1. ScAlAs2 (space group P-4m2): DFT-PBEsol mean electron mass 0.46 electron masses
2. cubic lead dichloride (space group Fm3̄m), same cell size and shape as BaCl₂: rSCAN mean electron mass 0.54 electron masses
3. trigonal AlBPSb (space group P3m1), pressure: 12 GPa: PBEsol+D3(BJ) mean electron mass 0.34 electron masses
4. β-lithium antimonide, +1.6% strain along [110], no Poisson relaxation: GLLB-SC (remark: doubtful) mean electron mass 0.36 electron masses
5. zincblende silicon carbide, -0.5% (001) biaxial strain: GFN1-xTB (tight binding) mean electron mass 0.43 electron masses [experiment: unstrained SiC (3C, F-43m): electron mass 0.32 m_e (conductivity)]
6. rocksalt sodium bromide (space group Fm3̄m), pressure: 6 GPa: DFT (r2SCAN) mean electron mass 0.30 electron masses
7. cubic ZrPtGe (zirconium platinum germanide) (space group F4̄3m): WC mean electron mass 1.14 electron masses
8. rocksalt calcium telluride: revPBE mean electron mass 0.35 electron masses
9. zinc-blende ZnS (space group F-43m), at 7.5 GPa: DFT-PBE mean electron mass 0.19 electron masses [experiment: ZnS (F-43m) at ambient pressure: electron mass 0.2 m_e (infrared cyclotron resonance in pulsed fields)]
10. GeC (space group R-3m): DFT (LDA) mean electron mass 0.30 electron masses
11. fluorite-type barium chloride, pressure: 4 GPa: DFT (LDA) mean electron mass 0.79 electron masses
12. cubic ordered Ga₀.₂₅Al₀.₇₅As (space group P4̄3m): DFT (r2SCAN) mean electron mass 0.16 electron masses
13. tetragonal ordered Sc₀.₅In₀.₅N (space group P4̄m2): WC mean electron mass 0.27 electron masses
14. cadmium telluride: SCAN mean electron mass 0.08 electron masses [experiment: electron mass 0.096 m_e (cubic)]
15. tetragonal K₂MgI₄ (potassium magnesium iodide) (space group I4/mmm): DFT-PBEsol mean electron mass 0.65 electron masses
16. trigonal ordered Sc₀.₅Al₀.₅N (space group P3m1), -4.5% (0001) biaxial strain: DFT-PBEsol (remark: doubtful) mean electron mass 0.86 electron masses
17. orthorhombic B₃Sb₂As (space group Imm2): DFT (r2SCAN) mean electron mass 0.29 electron masses
18. rhombohedral Ca₂AsI (space group R3̄m): TASK (remark: doubtful) mean electron mass 0.45 electron masses